First-principles data

| compound | space group | system | theory | result | experiment |
|---|---|---|---|---|---|
| Zn$_2$La | Fd-3m, no. 227 | - | DFT-PBE | a-axis lattice constant 7.999 angstrom | - |
| InN | F-43m | - | DFT-PBE | a-axis lattice constant 5.054 angstrom; D$_{calc}$ 6.629 g/cc; average nearest-neighbour interatomic distance 2.188 angstrom; min. internuclear distance 2.188 angstrom | a = 4.98 Å (cubic, 300 K), density 6.97 g/cm³ (cubic, X-ray) |
| body-centered tetragonal indium metal | - | - | DFT-PBE | a-axis lattice constant 3.933 angstrom; lattice parameter c 3.577 angstrom; D$_{calc}$ 6.892 g/cc; average nearest-neighbour interatomic distance 3.306 angstrom; average distance from In to its 10 nearest neighbors 3.361 angstrom | a = 4.594 Å (face-centred tetragonal, face-centred tetragonal cell), density 7.31 g/cm³ (A6, 298 K) |
| Y2TaNbO8 | C2 | Zr substituting for Y (site 2 of 2), 1 in 4 | DFT-PBE | a-axis lattice constant 6.948 angstrom; b 10.95 angstrom; lattice parameter c 5.083 angstrom; mean dopant-site bond length (CN = 8) 2.259 angstrom; atomic volume change ΔΩ/Ω$_0$ -2.740 % | - |
| ordered CdSe$_{0.5}$Te$_{0.5}$ | R3m, no. 160 | - | DFT-PBEsol | a-axis lattice constant 4.437 angstrom; lattice parameter c 21.73 angstrom; D$_{calc}$ 5.802 g/cc; average nearest-neighbour interatomic distance 2.673 angstrom; min. internuclear distance 2.626 angstrom | - |
| WPBr | - | 2D sheet | DFT-PBE | a-axis lattice constant 3.260 angstrom; average nearest-neighbour interatomic distance 2.521 angstrom; separation of the outermost nuclei along the surface normal 3.442 angstrom; average distance from W to its 6 nearest neighbors 2.553 angstrom | - |
| wurtzite indium monoantimonide | - | - | DFT (LDA) | a-axis lattice constant 4.556 angstrom; lattice parameter c 7.499 angstrom; D$_{calc}$ 5.829 g/cc; average nearest-neighbour interatomic distance 2.795 angstrom; min. internuclear distance 2.795 angstrom | InSb (P63mc): a = 4.571, c = 7.522 Å (nanostructure, X-ray diffraction); InSb (zincblende, F-43m): density 5.7751 g/cm³ (300 K) |
| ordered Sc$_{0.5}$Al$_{0.5}$N | R-3m, no. 166 | Si dopant on a N site, 12.5% Si doping | DFT-PBE | a-axis lattice constant 3.261 angstrom; lattice parameter c 14.90 angstrom; mean dopant-site bond length (CN = 6) 2.452 angstrom; atomic volume change ΔΩ/Ω$_0$ 14.41 % | - |